DFT results

| Crystal | Space group | Case | Functional | Remark | Result | lab value |
|---|---|---|---|---|---|---|
| HgAlSF | P3m1 | - | PET-MAD-S 1.6+D3(BJ) (machine-learned potential) | - | wavenumber of the lowest-lying optical phonon at the Brillouin zone centre (negative if imaginary) 21.22 cm^-1 | - |
| SeO2 | P42/mbc | -1% biaxial strain in the (001) plane | r2SCAN+D3(BJ) | - | strain energy 0.578 meV atom⁻¹; average in-plane stress (tensile positive) -0.652 GPa | - |
| L12 AuNi3 | - | - | MACE-MPA-0 (machine-learned potential) | - | atomic volume 13 Å3/atom | - |
| CaTlO6Cl | P312 | - | DFT (LDA) | - | effective mass of electrons 0.42 m0 | - |
| MgZr3Pt2AuAl2 | Amm2, No. 38 | - | DFT (r2SCAN) | - | ΔEf -0.9 eV per atom | - |
| Y-Ag-Cu compound Y2AgCu3 | P4mm, No. 99 | - | DFT (r2SCAN) | - | electron-phonon resistivity at 300 K 20 μΩ·cm | - |
| TiVS2Te2 | P-6m2, No. 187 | cell parameters taken from TiMoS2Te2 | vdW-DF-C09 | - | calculated electronic band gap 0.0 eV | - |
| Sn2Ge5C | Cmm2, No. 35 | +1.6% (100) biaxial strain | DFT (LDA) | - | wavenumber of the lowest-lying optical phonon at the Brillouin zone centre (negative if imaginary) 67.46 cm^-1 | - |
| ordered BaS0.25Se0.75 | P4/mmm, No. 123 | - | DFT (r2SCAN) | - | ΔEf -2.4 eV per atom | - |
| orthorhombic silicon disulfide | - | [100] axis strained uniaxially by -3% | DD-RSH-CAM | - | calculated lowest direct bandgap 5.673 eV | - |
| modified spinel magnesium orthosilicate | - | - | DFT (r2SCAN) | - | calculated electronic band gap 5.6 eV | Mg2SiO4 (Pnma): optical gap = 8.4 eV (optical absorption and reflectivity) |
| Ge3SnS2Se2 | Cmmm, No. 65 | - | DFT-PBEsol | without LO-TO splitting | top zone-centre optical mode 224 cm^-1 | - |
| Yb-Lu-Co compound Yb3LuCo8 | P-4m2, No. 115 | - | optB88-vdW | 4f moments left out | net magnetic moment μ 0.5 μ_B/atom | - |
| magnesium phosphide MgP2 | Pna2_1, No. 33 | - | DFT-PBEsol | - | wavenumber of the lowest-lying optical phonon at the Brillouin zone centre (negative if imaginary) 61.05 cm^-1; ε∞ (isotropic average) 7.884; long-wavelength refractive index n∞ averaged over polarisation directions 2.808 | - |
| Cd4ZnSeTe4 | R3m, No. 160 | - | HSE12s | - | calculated lowest direct bandgap 1.328 eV | - |
| YGaN2 | P3m1 | - | SCAN | - | calculated electronic band gap 1.2 eV | - |
| ordered LiCl0.75Br0.25 | Pm-3m, No. 221 | - | DFT-PBEsol | - | atomic volume 17 Å3/atom | - |
| TiCu7 | Fm-3m | - | DFT-PBEsol | - | average DOS within approximately ±0.2 eV of the Fermi level 0.721 states/eV per atom; spin polarisation in the vicinity of the Fermi level 51.02 %; maximum site-projected spin moment 0.473 μ_B | - |
| V-W-Ti-Ru compound VWTiRu | F-43m, No. 216 | - | hybrid DFT (HSE06) | - | average DOS within approximately ±0.2 eV of the Fermi level 0.422 states/eV per atom; ⟨vF⟩ 5.905 10⁵ m/s | - |
| β-cobalt pyrophosphate | - | - | DFT (r2SCAN) | - | atomic volume 11 Å3/atom | volume = 11.36 Å³/atom (298 K, diffraction) |
| InAsO2 | R-3m, No. 166 | - | hybrid DFT (HSE06) | - | atomic volume 14 Å3/atom | - |
| hafnium zirconium titanium sulfide HfZrTi2S8 | P3m1, No. 156 | - | MACE-MPA-0+D3(BJ) (machine-learned potential) | - | bulk modulus B 42 GPa | - |
| V-Cr compound VCr2 | I4/mmm, No. 139 | - | revTPSS | - | calculated electronic band gap 0.0 eV | - |
| Sc-Pt-Zn compound ScPt6Zn | P4/mmm, No. 123 | - | DFT-PBEsol | - | wavenumber of the lowest-lying optical phonon at the Brillouin zone centre (negative if imaginary) 83.32 cm^-1; basal-plane resistivity due to electron-phonon scattering at 300 K 14.91 μΩ·cm; phonon-limited resistivity along the c axis at 300 K 18.18 μΩ·cm; λ 0.363; mean free path of electrons at 300 K 7.341 nm | - |
| Ta-Nb compound TaNb5 | Cmmm, No. 65 | - | mBEEF | - | average DOS within approximately ±0.2 eV of the Fermi level 1.415 states/eV per atom | - |
| La2Pd2PBiO2 | P4mm | - | SevenNet-0 (machine-learned potential) | doubtful: it relaxed to a cell whose proportions differ from the given one's by over 8%; without LO-TO splitting | top zone-centre optical mode 400 cm^-1 | - |
| Sc-Fe-Ru-In compound Sc2FeRuIn2 | Amm2, No. 38 | [100] axis strained uniaxially by +2.4% | hybrid DFT (HSE06) | - | wavenumber of the lowest-lying optical phonon at the Brillouin zone centre (negative if imaginary) 109.2 cm^-1 | - |
| potassium silver fluoride KAgF2 | R-3m, No. 166 | - | DFT (r2SCAN) | - | atomic volume 21 Å3/atom | - |
| ordered Sn1.5Ge1.5Pb | R3m, No. 160 | - | rSCAN | - | calculated electronic band gap 0.0 eV | - |
| scandium silicide Sc2Si | Cmcm, No. 63 | cell parameters taken from Y2Si | OFR2 | - | average DOS within approximately ±0.2 eV of the Fermi level 0.723 states/eV per atom | - |
| Hf4C2AsSe | P-6m2 | - | DFT-PBEsol | - | ΔEf -1.1 eV per atom | - |
| Mo4Se5STe2 | P1, No. 1 | - | MACE-MPA-0+D3(BJ) (machine-learned potential) | without LO-TO splitting | top zone-centre optical mode 377 cm^-1 | - |